Calculated properties

In the lab, Ge2 N2 O1 (Cmc21) shows a = 9.312, b = 5.755, c = 5.105 Å (time-of-flight neutron diffraction, on the paper's own axes). With r2SCAN, we obtain for Ge2 N2 O1 (Cmc2_1, no. 36) (under uniaxial strain of -1% in the [001] direction) a lattice parameter a of 9.355 Å, a b of 5.785 Å, a c lattice constant of 5.079 Å, a ρ of 4.574 g/cc, a ⟨dNN⟩ of 1.785 Å and a d_min(N–first shell) of 1.819 Å.

With PBE, we obtain for Se1 Si1 Sr3 (P3m1, no. 156) (P = 4 GPa) a lattice parameter a of 4.832 Å, a c lattice constant of 7.563 Å, a ρ of 4.016 g/cc, a ⟨dNN⟩ of 3.071 Å, a d_min(Sr–first shell) of 2.849 Å and a longest Sr–X distance (X = first-shell neighbor) of 3.665 Å.

Calculations on CoAuSi2 (Pmn21) with PBE yield a mean atomic volume of 14.3 Å³/atom.

As measured, ZrO2 (monoclinic, P21/c) has a highest zone-centre phonon of 757 cm⁻¹ (highest Raman-active mode, Raman spectroscopy). Calculations on anatase-type ZrO2 with LDA (remark: without LO-TO splitting) yield a highest-frequency Γ mode without LO–TO splitting of 637 1/cm.

With PBE+SOC, we obtain for Hg1 Ni1 Si4 (P4/mmm, no. 123) (P = 6 GPa) a mean density of states in a window of roughly ±0.2 eV centred on EF of 0.434 states/eV per atom.

With LAK, we obtain for MnLi2Sn (Fm-3m) a total magnetic moment per atom of 1.18 Bohr magnetons per atom.

Calculations on Ta2Nb3N5 (C2/m) (at 4 GPa) with r2SCAN yield a longest N–X distance (X = first-shell neighbor) of 2.331 Å and a (V − V0)/V0 of -1.202 %.

Calculations on Ba1 S1 (P6_3/mmc, no. 194) with r2SCAN yield a lowest Γ-point phonon frequency excluding acoustic modes (imaginary reported as negative) of 50.49 1/cm.

With HSEsol, we obtain for Ba2TiSnO6 (P4/mmm) (+2.4% uniaxial strain along [001], other dimensions held) a theoretical minimum direct energy gap of 3.104 eV.

With PBEsol, we obtain for a nanosheet of ordered ZrSnS0.5Se3.5 (uniaxial strain εyy = -1.2%, y in-plane and ⊥ shortest lattice vector) a mean density of states in a window of roughly ±0.2 eV centred on EF of 0.195 states/eV per atom, a strain-induced change in total energy of 0.941 meV per atom and a 2D uniaxial stress σ (positive in tension) of -0.507 N/m.

With rVV10, we obtain for Se2 Zr1 (P4_2/nmc, no. 137) a mean atomic volume of 24.9 Å³/atom.

With SevenNet-l3i5 (machine-learned potential), we obtain for Al2 Co1 Cu1 (P4/mmm, no. 123) (P = 8 GPa) a lowest Γ-point phonon frequency excluding acoustic modes (imaginary reported as negative) of 142.4 1/cm.

In experiments on unstrained Ba2ZrTiO6 (alloy, Pm-3m), the band gap is 3.3 eV (diffuse reflectance). With HSE06, we obtain for Ba2ZrTiO6 (P4/mmm) (+1.2% biaxial strain in the (001) plane) a theoretical electronic band gap of 3.67 eV.

Calculations on ordered BiScSe1.5Te1.5 (Cm, no. 8) with PBE+D3(BJ) (remark: doubtful) yield a harmonic average of the effective mass of holes over crystal directions of 0.227 m₀.

Calculations on Ge1 O3 Ti1 (P4mm, no. 99) with PBEsol yield a harmonic average of the effective mass of holes over crystal directions of 0.612 m₀.

Calculations on Cr1 O4 Si1 Tl1 (P2_13, no. 198) with r2SCAN yield a total magnetic moment per atom of 0.43 Bohr magnetons per atom.